Calculated properties

SevenNet-0 (machine-learned potential) gives AgIr7 (P4/mmm) (remark: without LO-TO splitting) an ω_max(Γ) of 185 1/cm.
MEAM (force field) predicts that C15 TiCo2 (Fd-3m, no. 227) (+1% biaxial strain in the (110) plane) has a total energy per atom referenced to zero strain of 2.471 meV per atom and a half-trace of the in-plane stress tensor (compression negative) of 3.221 GPa.
PBEsol+D3 predicts that Sn3PbSi2 (Imm2, no. 44) (+3.6% biaxial strain in the (100) plane, other dimensions held) has a density of states within about 0.2 eV of the Fermi energy of 0.160 states/eV per atom.
PET-OMAD-S (machine-learned potential) predicts that Rh2CuAl3 (P4/mmm) has a bulk modulus K of 164 GPa.
PBEsol gives KRbH2F4 (I422, no. 97) (at 4 GPa) (remark: without LO-TO splitting) an ω_max(Γ) of 1728 1/cm.
HSE03 gives Ni8Sn (I4/mmm) (-1.5% biaxial strain in the (001) plane) a density of states within about 0.2 eV of the Fermi energy of 0.354 states/eV per atom, a spin polarisation near the Fermi level of -22.52 % and a largest atomic spin magnetic moment of 0.830 μ_B.
In experiments on unstrained Sr2VO4 (I4/mmm), the volume is 13.22 Å³/atom (diffraction). MACE-MPA-0 (machine-learned potential) predicts that α-Sr2VO4 (I4/mmm) (+2.4% biaxial strain in the (100) plane) has a V/N of 14.1 Å^3/atom.
DD-r2SCANH predicts that Cu2GaAlSe4 (I-4, no. 82) (+1.8% shear strain between [110] and [001]) has a calculated lowest direct bandgap of 1.810 eV.
r2SCAN predicts that Mg3ZnS2Se2 (R3m, no. 160) has a mass per unit volume of 3.171 g/cc, a mean NN distance of 2.449 Å, a unit-cell parameter a of 4.047 Å, a c lattice constant of 39.92 Å and an average distance from the Zn site to its 4 nearest neighbors of 2.410 Å.
HSE06 predicts that WNiB (Cmcm) has a density of states within about 0.2 eV of the Fermi energy of 0.361 states/eV per atom.
LDA predicts that ScInBiO2 (I4mm) has a density of states within about 0.4 eV of the Fermi energy of 0.210 states/eV per atom.
PET-MAD-S 1.6 (machine-learned potential) gives IrRhCuSi (F-43m, no. 216) (remark: without LO-TO splitting) an ω_max(Γ) of 256 1/cm.